Calculated properties

crystal	space group	case	functional	calculated min. direct gap [eV]	observed
Li2SbNbO6	R3	-	HSE06@PBE	4.907	-
InGaP₂	P3m1	(0001)-plane biaxial strain: +4.5%	GW (G0W0@PBE)	0.629	unstrained Ga0.5In0.5P (alloy, F-43m): band gap 1.85 eV (direct)
GaAlO₃	R32	-	PBEsol	4.001	GaAlO3 (alloy, R-3c): band gap 6.45 eV (film, XPS energy-loss onset)
Ge₃Si₃N₈	C2	(010)-plane biaxial strain: -2%	PBE0@PBE	5.448	-
AlB2P3	P3m1	-	HSE06@PBE	2.308	-
BaCaHf2O6	P4/mmm	-	PBEsol	3.849	-
BaSrTi₂O₆	Fm3̄m	-	B3LYP	3.634	BaSrTi2O6 (alloy, Pm-3m): smallest direct gap 3.96 eV (film, optical transmittance)
HfSSe	P3m1	-	GW (G0W0@LDA)	2.298	-
CsBr	Pm-3m	on the lattice of TlBr	GW (G0W0@PBE)	6.283	unstrained CsBr (CsCl type, Pm-3m): band gap 7.3 eV (mostly low-temperature values)
Sr₂ZrTiO₆	I4/m	at 2 GPa	r2SCAN+rVV10	3.208	-
h-WO₃	P6/mmm	-	HSE06@PBE	2.912	WO3 (P21/c): smallest direct gap 3.5 eV (direct optical gap, photoelectrochemical)
GaAl₃O₆	R3	(0001)-plane biaxial strain: +0.8%	HSE06@PBE	6.132	GaAl3O6 (alloy, R-3c): band gap 7.88 eV (film, XPS energy-loss onset)